{"compound": "CuAlAsCl", "space_group": "R3m", "method": "PBE+D3(BJ)", "ρ [g/cm³]": 4.827, "avg. NN distance rNN [Å]": 2.477, "unit-cell edge length a [Å]": 3.058, "c-axis length [Å]": 25.61, "Cl-site bond length averaged over the 3 nearest neighbours [Å]": 2.430}
{"compound": "ordered Sn0.5Si0.5C", "space_group": "P3m1", "system": "P3m1 atomic arrangement with 38% mixed pairs", "method": "PBEsol", "electron effective mass m* [m0]": 0.39}
{"compound": "ordered InP0.5As0.5", "space_group": "P3m1", "system": "-0.5% axial strain in the [0001] direction", "method": "HSE06@PBE", "calculated bandgap [eV]": 0.82}
{"compound": "Ru3Ni5Ge2Si2", "space_group": "P3m1", "method": "PBEsol", "ρ [g/cm³]": 9.284, "avg. NN distance rNN [Å]": 2.398, "unit-cell edge length a [Å]": 3.997, "c-axis length [Å]": 10.32, "d_avg (Ru site to first-shell neighbours) [Å]": 2.613}
{"compound": "macedonite (lead titanate)", "method": "r2SCAN+rVV10", "heat of formation [eV atom⁻¹]": -2.64, "observed": "formation enthalpy = -1194 kJ/mol (298 K, Kubaschewski's thermochemical tables)"}
{"compound": "WMoGeSi3", "space_group": "Pm", "system": "-1% (001) biaxial strain", "method": "PBEsol", "density of states within about 0.4 eV of the Fermi energy [states/eV per atom]": 0.159, "strain-induced change in total energy [meV per atom]": 4.289, "half-trace of the in-plane stress tensor (compression negative) [GPa]": -5.001}
{"compound": "gamma-Si3N4", "space_group": "Fd-3m", "method": "HSE06@PBE", "calculated bandgap [eV]": 4.75, "observed": "band gap = 5.05 eV"}
{"compound": "KOs2S6", "space_group": "Fd-3m", "method": "PBE", "atomic volume [Å3/atom]": 24.1}
{"compound": "TiMoN", "space_group": "I41md", "system": "-1.6% (001) biaxial strain", "method": "SevenNet-l3i5 (machine-learned potential)", "atomic volume [Å3/atom]": 12.0}
{"compound": "MgZnSe2", "space_group": "P3m1", "method": "PBEsol", "static k value": 8.8}
{"compound": "Sr2RuHfO6", "space_group": "I4/m", "method": "PBE", "atomic volume [Å3/atom]": 13.2}
{"compound": "cubic boron arsenide", "space_group": "F-43m", "system": "-0.5% (001) biaxial strain", "method": "SCAN", "strain-induced change in total energy [meV per atom]": 1.460, "half-trace of the in-plane stress tensor (compression negative) [GPa]": -1.640}
{"compound": "La2RuAlO6", "space_group": "P4/mmm", "method": "r2SCAN", "density of states within about 0.2 eV of the Fermi energy [states/eV per atom]": 0.186, "spin polarization around the Fermi energy [%]": -47.06}
{"compound": "Janus SnSSe", "system": "+1% biaxial strain in (0001), no Poisson relaxation", "method": "HSE06", "calculated minimum direct band gap [eV]": 1.649}
{"compound": "NaGa4", "space_group": "I4/mmm", "method": "PBE", "unit-cell edge length a [Å]": 4.283, "c-axis length [Å]": 11.41, "ρ [g/cm³]": 4.790, "avg. NN distance rNN [Å]": 2.732, "observed": "a = 4.23, c = 11.272 Å (diffraction)"}
{"compound": "MnIn2O4", "space_group": "Fd-3m", "system": "-1.5% biaxial strain in the (001) plane", "method": "HSE06", "net magnetization [μ_B/atom]": 0.00}
{"compound": "ordered Sb2Se2.5S0.5", "system": "2D sheet, uniaxially strained in-plane by +0.8%, normal to a shortest lattice vector", "method": "PBEsol", "remark": "doubtful", "directional harmonic mean hole mass ⟨1/mh*⟩⁻¹ [m0]": 0.770}
{"compound": "Nb2CN", "space_group": "I4/mmm", "method": "LDA", "density of states within about 0.4 eV of the Fermi energy [states/eV per atom]": 0.440}
{"compound": "NaSrTa2O6", "space_group": "Cmmm", "system": "-1% (001) biaxial strain", "method": "PET-OMAD-S (machine-learned potential)", "atomic volume [Å3/atom]": 12.4}
{"compound": "NbHf3O8", "space_group": "P2/m", "system": "+1% axial strain in the [010] direction", "method": "MACE-MPA-0 (machine-learned potential)", "atomic volume [Å3/atom]": 12.7}
{"compound": "HfSi3O8", "space_group": "P2", "system": "-0.75% (001) biaxial strain", "method": "PBE", "unit-cell edge length a [Å]": 4.368, "cell parameter along the b axis [Å]": 5.109, "c-axis length [Å]": 4.766, "ρ [g/cm³]": 6.118, "avg. NN distance rNN [Å]": 1.787, "minimum distance from O to its nearest neighbors [Å]": 1.717}
{"compound": "BaCd2P2", "space_group": "P-3m1", "method": "PBE", "ρ [g/cm³]": 5.400, "avg. NN distance rNN [Å]": 2.804, "unit-cell edge length a [Å]": 4.451, "c-axis length [Å]": 7.601, "P-site bond length averaged over the 4 nearest neighbours [Å]": 2.712, "observed": "a = 4.402 Å (powder, Guinier X-ray diffraction)"}
{"compound": "MgCd2ZnS4", "space_group": "Pm", "system": "+2.4% biaxial strain in (001), no Poisson relaxation", "method": "PBEsol", "remark": "without LO-TO splitting", "top zone-centre optical mode [cm^-1]": 307}
{"compound": "NaLaTi2O6", "space_group": "I-42m", "system": "-2.4% biaxial strain in the (100) plane", "method": "SevenNet-l3i5+D3(BJ) (machine-learned potential)", "atomic volume [Å3/atom]": 11.2}